DFT results

Compound, Symmetry, Case, Method, Remark, Result, lab value
TlInB2O6, R-3, -1% (11-20) biaxial strain, PET-OMAD-S (machine-learned potential), -, energy relative to the unstrained structure 1.496 meV/atom; mean in-plane stress σ∥ (positive = tensile) -2.181 GPa, -
CaFeSb2O6, R3, at the lattice parameters of CaFeBi2O6, OFR2, -, optical absorption threshold at 10 per micron 2.055 eV; reflectance at 589 nm 28.40 %; n at 589 nm 3.155; extinction coefficient at 589 nm 0.602; n at 193 nm 1.840; extinction coefficient at 193 nm 1.460, -
ordered BiSe1.5S0.5, Cm, -, HSE06+D3, -, computed smallest valence-to-conduction band gap at the same k-point 1.502 eV, -
C2H6Hg, P21/c, -, r2SCAN+D3(BJ), -, cell volume per atom 10.6 Å³/atom, -
K2BaIrO4, I-4m2, "under biaxial strain of +2% in the (001) plane, other dimensions fixed", DFT-r2SCAN, -, net magnetic moment μ 0.00 Bohr magnetons per atom, -
TaTiW2, P42/mmc, -, optB86b-vdW, -, average DOS within approximately ±0.4 eV of the Fermi level 1.174 states/eV per atom, -
Sn2SiC, R3m, -, WC, doubtful, average DOS within approximately ±0.2 eV of the Fermi level 0.343 states/eV per atom, -
Zr4CrN5, R-3m, +3.6% [0001] uniaxial strain, DFT-r2SCAN, -, average DOS within approximately ±0.2 eV of the Fermi level 0.275 states/eV per atom; spin polarization near the Fermi level -21.09 %; maximum local spin moment 2.520 Bohr magnetons, -
SrSiO3, Pm-3m, -0.5% biaxial strain in the (001) plane, rigid-ion Morse (force field), -, cell volume per atom 10.4 Å³/atom, "unstrained SrSiO3 (C2/c): volume = 14.87 Å³/atom (293 K, diffraction)"
Ti2CrMo, P4/mmm, -, DFT-PBEsol, without LO-TO splitting, ω_max(Γ) 261 cm⁻¹, -
UAuSb2, P4/nmm, +2% (001) biaxial strain, r2SCAN+SOC, -, net magnetic moment μ 0.00 Bohr magnetons per atom, "unstrained UAuSb2 (P4/nmm): saturation moment per atom = 0.2 μB (1.9 K, spontaneous magnetization)"
ordered Mg0.25Zn0.75Se, Cm, -, r2SCAN+D4, -, computed smallest valence-to-conduction band gap at the same k-point 2.054 eV, -